Calculated properties

Compound & Space group & System & experiment & Method & Remark & Result \\
\hline
KAgZn3S3O & Cm & - & - & r²SCAN & - & average volume per atom 19.7 Å³/atom \\
PbSn5S2Se2Te2 & #38 & - & - & HSE & - & calculated energy band gap 0.31 eV \\
Al2GaScN4 & #111 & [001] axis strained uniaxially by -3% & - & MACE-MPA-0 (machine-learned potential) & - & average volume per atom 11.8 Å³/atom \\
Ag2HgSiS4 & #121 & - & - & PET-OMAD-S (machine-learned potential) & without LO-TO splitting & ω_max(Γ) 495 1/cm \\
OsThH6 & #166 & under an applied pressure of 2 GPa & - & PBEsol+SOC & - & lowest ω_opt(Γ) (< 0 if imaginary) 77.14 1/cm \\
Zr2N2Se & #194 & biaxially strained by +0.5% in the (0001) plane & - & PET-OMAD-S+D3(BJ) (machine-learned potential) & - & lowest ω_opt(Γ) (< 0 if imaginary) 77.78 1/cm \\
GaAl3N4 & P-43m & +0.75% biaxial strain in the (001) plane & Al0.75Ga0.25N (alloy, wurtzite, P63mc): band gap 5.25 eV (film, 300 K, deep-UV photoluminescence) & HSE & - & calculated energy band gap 4.56 eV \\
Na2HPS4 & #1 & - & - & r²SCAN & - & m_e* 0.94 m_0 \\
RhSrKF6 & #149 & +1.5% (11-20) biaxial strain, out-of-plane dimension fixed & - & SevenNet-l3i5 (machine-learned potential) & - & energy relative to the unstrained structure 2.373 meV per atom; average in-plane normal stress (+ tensile, − compressive) 1.427 GPa \\
Cu2CdTiS4 & I-42m & - & - & AM05 & - & lowest ω_opt(Γ) (< 0 if imaginary) 56.64 1/cm \\
SrNiSi2 & C2/m & - & - & GGA-PBEsol & - & average volume per atom 18.5 Å³/atom \\
InZn2CuSr & #44 & - & - & GGA-PBEsol & - & lowest ω_opt(Γ) (< 0 if imaginary) 82.55 1/cm; λ 0.468; electronic MFP λ_e (T = 300 K) 7.549 nm \\